formula & space group & system & functional & remark & result & experimental value \\
\hline
initially bare amorphous HfO$_2$ surface at an adsorbed HCl coverage of 5.0 nm⁻² & - & A = 1.20 nm² per surface cell & HSE06//r2SCAN+rVV10 & a rebuilt layer, which a real surface needn't reach; one patch of a glass that a learned potential made & change in vacuum level on surface modification, aligned to the potential in the slab interior 0.31 eV & - \\
the gas-phase reaction Cu(dmap) → Cu + dmap & - & dmap: 1-dimethylamino-2-propoxo & a collision-limit estimate on ωB97M-V//PBE0-D3(BJ) & not checked against measurements & log10 k$_∞$ (s⁻¹), upper bound, 200 °C -16.4; log10 k$_∞$ (s⁻¹), upper bound, 300 °C -10.5; log10 k$_∞$ (s⁻¹), upper bound, 400 °C -6.4 & - \\
amorphous InGaZnO4 of low density (5.24 g/cm³) & - & O atom (bonded to 1 In, 1 Ga and 1 Zn; to 1 In and 2 Ga without the defect; 1.82 Å from the defect) at an O vacancy (charge +2; the missing O was bonded to 1 Ga and 2 Zn; nearest metals Zn at 1.9 Å, Zn at 2.0 Å, Ga at 2.2 Å, Zn at 3.3 Å and Ga at 3.5 Å) & LAK on r2SCAN geometries & such values missed their lab check; a learned potential made the glass & ¹⁷O QCC (C_Q) 3.93 MHz & - \\
(111) CdTe surface & F$\bar{4}$3m, No. 216 & 18.9 Å slab, relaxed in the 1×1 cell, cut between atomic planes 2.84 Å apart, with Cd outermost on one side and Te on the other, on the side cut with Cd outermost, for the outermost Te atom & r2SCAN & may depend on the slab's thickness & out-of-plane displacement Δz from the bulk site (positive outward) 0.23 Å; displacement parallel to the surface from the ideal bulk site 0.10 Å; q$_{Bader}$ -0.52 e; shortest Te-Cd interatomic distance 2.775 Å & - \\
second intermediate in the aqueous cleavage of the Si-O bond of SiF2-O in the ring SiF2O(SiH2O)3 (a cluster model of SiO2) by acid hydrolysis with H3O⁺ & - & 3 further explicit waters, etchant at 1 mol/L, associative path; at this point: adduct & ωB97M-V/SMD//B3LYP-D4 & - & Si-O WBO (bond to leaving group) 0.69; IAO charge on the central Si atom 1.96 e; net atomic charge of the leaving O from IAO population analysis -1.01 e & - \\
vapor-phase elimination of atomic I from SiCl$_2$I$_2$ to give SiCl$_2$I & - & - & B2GP-PLYP-D3(BJ)//ωB97X-D3(BJ) & not checked against measurements & bond dissociation energy D_0 2.97 eV & - \\
zinc-blende AlAs & F$\bar{4}$3m, No. 216 & Sn incorporated on the As sublattice & r2SCAN with HSE06 band edges & this method missed its lab check & lower limit of the stable charge states -1 e & - \\
loss of one F atom from adsorbed AlF$_2$ to the Mo(321) surface, leaving AlF* and F* & - & - & RPBE//rev-vdW-DF2 & this method puts whole depositions too far uphill & reaction energy for separately adsorbed reactants and products -0.36 eV & - \\
CH$_2$NH adsorbate on Si-terminated RhSi(011) with the MnP structure (lattice axes b < a < c) & - & - & r2SCAN+rVV10//rev-vdW-DF2 & the same calculation in rev-vdW-DF2 missed its lab check & ΔE$_{ads}$ (negative for stable adsorption) -1.69 eV; reaction energy to form it from the gases CH$_4$, NH$_3$ and H$_2$ 1.00 eV & - \\
TiB$_2$ & P6/mmm, No. 191 & Ni incorporated on the Ti sublattice & optB86b-vdW on r2SCAN geometries & not checked against measurements; may not be converged with the cell's size & solution energy of Ni relative to bulk Ni and bulk Ti 4.58 eV & - \\
reaction 2 RuCp2(g) + 3 SiH3N(CH3)2(g) → Ru2Si3(s) + 3 CH3NCH2(g) + 10 C2H2(g) + 6 H2(g) & - & - & rev-vdW-DF2 & this method missed its lab check, putting depositions too far uphill & electronic contribution to the reaction energy 21.96 eV; free energy of reaction, ΔG$_r$, at 200 °C and a partial pressure of 1 bar for each gas 10.23 eV; free energy of reaction, ΔG$_r$, at 300 °C and a partial pressure of 1 bar for each gas 8.11 eV; free energy of reaction, ΔG$_r$, at 400 °C and a partial pressure of 1 bar for each gas 5.97 eV & - \\
amorphous In-Ga-Zn oxide (In:Ga:Zn = 2:2:1) & - & O atom (bonded to 2 Ga and 1 Zn; to 1 In, 2 Ga and 1 Zn without the defect; 2.79 Å from the defect) at interstitial H (charge -1; as a hydroxyl; nearest metals In at 2.5 Å, Zn at 2.5 Å, In at 2.9 Å, Zn at 3.0 Å and In at 3.2 Å) & HSE06 on r2SCAN geometries & such values missed their lab check; a learned potential made the glass; metals trap two of the electrons, and in HSE06 such forms are almost never as stable as charge +1; includes a lasting rearrangement of the glass & ¹⁷O QCC (C_Q) 3.92 MHz & - \\
methylated amorphous SiO$_2$ with 2.8 Si-CH$_3$/nm² and 1.4 OH/nm² (model of SiOCH) & - & reaction Ru(tmm)(CO)3 → Ru(tmm)(CO)2* + CO (Ru(tmm)(CO)3 = tricarbonyl(trimethylenemethane)ruthenium) at a full inhibitor layer of butyltrihydroxysilane (bound by Si(nBu)(OH)3 → SiC4H11O3* + H*; 2.8 per nm²), slab cell with a surface area of 1.45 nm² & ωB97M-V//r2SCAN+rVV10 & not checked against measurements; a surface atom is drawn up, over an unknown barrier; one patch of a glass that a learned potential made; the slab may have a lower form & adsorbed-product state energy with respect to the isolated reactants 0.88 eV; reaction energy to the fully separated products, referenced to the separated reactants 0.89 eV & - \\
the gas-phase reaction CH3CH2SH + SiCl(OSiH3)3 → HCl + Si(OSiH3)3(SCH2CH3) & - & second reactant: a molecular model of a chloride; surface modeled: silica & ωB97X-D3(BJ) & - & activation entropy ΔS‡ at 298 K and 1 bar for the singlet pathway from isolated reactants -230.3 J/(mol K); zero-point energy correction to the activation enthalpy from separated reactants (singlet pathway) 6.4 kJ mol⁻¹ & - \\
monoclinic As$_2$Se$_3$ & P2$_1$/c, No. 14 & Mo incorporated on the As sublattice, Wyckoff position 4e, coordinated by 3 Se at 2.43 Å on average & DD-RSH-CAM & a lower state may be missing & lower limit of the stable charge states -1 e & - \\
Sc-for-Al substitution at the CSL interface of Al$_3$Sc(111) and WC-type TaN(0001) (N-terminated) & - & substituting on the most open Al site, one antisite atom per 0.87 nm², matched at 1:4 surface cells, rotated by 0°, TaN strained by -1.6% and -1.6% & r2SCAN & not checked against measurements; an idealized interface, with no sites tried inside the TaN & E$_{seg}$ relative to a substitutional site in bulk Al$_3$Sc (negative if bound) -0.03 eV & - \\
step Ta(CH$_3$)$_4$Cl* + H* → Ta(CH$_3$)$_3$Cl* + CH$_4$* on Al$_3$Ta(110) with Al termination & - & - & harmonic transition-state theory on rev-vdW-DF2 & this method missed its lab check on barriers; a lower path, on which other bonds change too, may exist & log10 k$_b$ (s⁻¹ per site, unit coverages) at 300 °C -7.4 & - \\
fcc Ir & Fm-3m & Ti on Ir's site next to a vacancy of Ir, in the lowest form on its migration path & PBEsol & a rival form or path lies close; this method missed its lab check & lowest eigenvalue of the elastic dipole tensor (positive for lattice expansion) -13.2 eV; median of the three elastic dipole tensor eigenvalues (positive when the crystal tends to expand) -11.0 eV; maximum eigenvalue of the elastic dipole tensor P$_{ij}$ (positive = expansive) -10.1 eV & - \\
vacant O site near the boundary between HfO$_2$/SiO$_2$ and a Si$_{0.75}$Ge$_{0.25}$(001) layer constrained to the in-plane Si lattice constant & - & 0.7 Å into the amorphous SiO2 from interface 1, the upper (001) face of Si0.75Ge0.25 against SiO2, total charge 0, reaction: Si-Si + H2 → Si-H + H-Si & r2SCAN & one path at one site in one model; the reactants have a lower arrangement; not checked against measurements & E$_{IS}$ relative to neutral site + H$_2$(g) 0.48 eV & - \\
gas-phase reaction Ru(C6H6)(C4H6) → Ru(C6H6) + butadiene & - & C4H6: butadiene & r2SCAN-D4//PBE0-D3(BJ) & not checked against measurements & bond dissociation energy at 298 K (as an enthalpy) 356.9 kJ mol⁻¹ & - \\
C2H4 adsorbed on 4H-SiC(0001), with one OH on each top Si atom & - & coverage 1.02 per nm², intact & rev-vdW-DF2//r2SCAN+rVV10 & not checked against measurements; an idealized termination & binding energy to the surface (negative if bound) -0.18 eV & - \\
Nb-doped InGaZnO$_4$ (R3m, 25% of Ga sites substituted, 3.1×10²¹ cm⁻³) & - & crystalline, separate Ga and Zn layers, periodic dopants (q = 0, site sym. m), undoped r2SCAN cell, w/o SOC & HSE06 on r2SCAN geometries & this method missed its lab check; another form is close in energy, and other methods may prefer it & rigid-band blue shift of the absorption edge of the undoped host at the same electron density 2.012 eV; optical effective mass of the undoped host in the rigid-band approximation at the same electron concentration 0.637 m₀; rigid-band unscreened plasma energy of the pristine host at equal electron density 2.58 eV & - \\
GaAuLi$_2$ & F$\bar{4}$3m, No. 216 & r2SCAN-relaxed structure & r2SCAN + spin-orbit coupling & - & average Fermi velocity 11.0 ×10⁵ m/s & - \\
amorphous Hf2Si2O5N2 & - & reaction Hf-N + NH3 → Hf-NH2 + H-N of one molecule with one Hf-N bond, at one 2.01 Å bond picked for a low transition state and for a low product, with the attacked Hf bonded to 4 O and 2 N, and the leaving N to 2 Si and 1 Hf at angles of 121° and 138° to the bond & PBE0-D3(BJ) on r2SCAN+rVV10 geometries & the same calculation in r2SCAN+rVV10 missed its lab check on reaction energies; a learned potential made the glass; other bonds change too; the search is unsure in glasses with a metal; the attacked bond doesn't fully break & reaction energy relative to the gas-phase molecule and the pristine glass (negative = exothermic) -1.55 eV & - \\
BN & F$\bar{4}$3m, No. 216 & interstitial N, charge +1, spin 1, about D2d symmetry, nucleus: N with 4 B at 1.52 to 1.58 Å, 2.25 Å from the atom with the most spin, mean of 8 alike & DD-PBE0 on HSE06 geometries & the sign means little, as η is near 1 & C$_Q$(¹⁴N) -0.52 MHz & - \\
zircon (ZrSiO$_4$) & - & missing Zr atom, charge -4, atom: Zr with 8 O at 1.97 to 2.45 Å, 3.5 Å from the defect & r2SCAN ΔSCF & such values missed their lab check, which had only other elements & Zr 3d XPS chemical shift relative to the defect-free host -1.40 eV; initial-state contribution to the Zr 3d core-level shift relative to the perfect crystal -1.48 eV; final-state term of the Zr 3d CLS (referenced to the defect-free bulk) 0.08 eV & - \\
black phosphorus (P) & - & - & RPBE//rev-vdW-DF2 & on a k-mesh that can miss the band edges & theoretical bandgap energy 0.0 eV & band gap 0.35 eV (orthorhombic black phosphorus (A17)) \\
gas-phase reaction PbBr2 → PbBr + Br & - & - & a collision-limit estimate on ωB97M(2)//PBE0-D3(BJ) & not checked against measurements; spin-orbit coupling is treated only roughly & log10 k$_∞$ (s⁻¹), upper bound, 200 °C -14.7; log10 k$_∞$ (s⁻¹), upper bound, 300 °C -9.4; log10 k$_∞$ (s⁻¹), upper bound, 400 °C -5.7 & - \\
beta-Ga2O3 & C2/m & Al on Ga's site next to interstitial O, charge -2, on the Ga site with 6 O at 1.94 to 2.08 Å, atom: Ga with 5 O at 1.85 to 2.06 Å, 2.1 Å from the defect & PBEsol ΔSCF on r2SCAN geometries & such values missed their lab check, which had only other elements & Ga 2p binding energy shift with respect to the corresponding site in the pristine bulk -1.02 eV; Ga 2p core-level binding energy shift relative to the average over Ga sites in the perfect crystal -0.95 eV & - \\
substitutional Gd_Hf defect at the (100) 180° domain wall of Pca2_1 Hf$_{0.5}$Zr$_{0.5}$O$_2$ & - & same tetragonal pattern in both domains, no polar-layer offset, cation species alternating by plane along [001], defect charge -1, site (0, 0, 0) of the nonpolar parent cell, wall area per defect 51 Å², wall moving by the shift-inside path (O stays within its cation tetrahedron) & LDA on r2SCAN+rVV10 geometries & not checked against measurements; the fixed cell favours places midway through a step; depends on the cell's width; uncorrected for its images' field, which can attract the wall & barrier to the wall stepping through the defect in the more favorable direction 0.054 eV; barrier to the wall stepping through the defect in the less favourable direction 0.054 eV; ΔE$_{barrier}$ for the DW to pass the defect, overall, easier direction 0.356 eV; overall energy barrier for the domain wall to pass the defect, harder direction 0.374 eV & - \\
gaseous TiCl3(O2CH)⁻ & - & doublet, anion of: trichloro(formato)titanium & ωB97X-D3(BJ) & - & zero-point energy correction 0.742 eV; minimum harmonic frequency ω$_{min}$ 45 1/cm; highest ν$_{harm}$ 3024 1/cm & - \\
Al$_5$Y$_3$O$_{12}$ garnet & - & Na incorporated on the Al sublattice, Wyckoff 16a site, 6-fold coordinated by O, mean neighbour distance 1.92 Å & DD-RSH-CAM & a charge may not be stable; the host's gap may be too wide & acceptor ionization energy (0/1−) 2.49 eV; charge-state transition level (0/1−) under the CBM 5.60 eV & - \\